Co9 Mg5 P7 in No. 174 by DFT (PBE) (remark: doubtful: the cell isn't fully relaxed) => electronic density of states near the Fermi level (within about 0.4 eV) 0.680 states/eV per atom
gray As in R-3m by CHGNet 0.3.0 (machine-learned potential) (remark: doubtful: it includes the strain energy of another functional's geometry) => ΔE (vs. Pm-3m phase) -78.96 meV atom⁻¹
Re1 S2 Te2 W1 in No. 31 by rev-vdW-DF2 => calculated band gap 0.00 eV
Pd1 Pt3 in No. 166, in the PdNi3 lattice by DFT (PBEsol) => mean nearest-neighbour distance 2.507 Å, average Pt-site bond length (12 nearest neighbors) 2.547 Å
Se1 Zn1 in No. 129, -3% biaxial strain parallel to (001) by PBE+D3(BJ) => cell volume per atom 21.2 A^3/atom [experiment: unstrained Se1 Zn1 (F-43m): volume 22.76 Å³/atom (diffraction)]
Al1 In2 P3 in No. 156 by PET-MAD-S 1.6 (machine-learned potential) => cell volume per atom 23.9 A^3/atom
Al2 As1 P1 in No. 156, uniaxial strain ε = +1% along [0001] by DFT (LDA) => static dielectric constant 11.0
In2PAs in F-43m, -0.8% biaxial strain in the (001) plane by DFT (PBEsol) => cell volume per atom 26.4 A^3/atom